α-Rb2C2O4: theory against experiment

### Volume
| source | value | notes |
|---|---|---|
| r2SCAN | 16.73 Å³/atom | calculated |
| experiment | 16.82 Å³/atom | diffraction |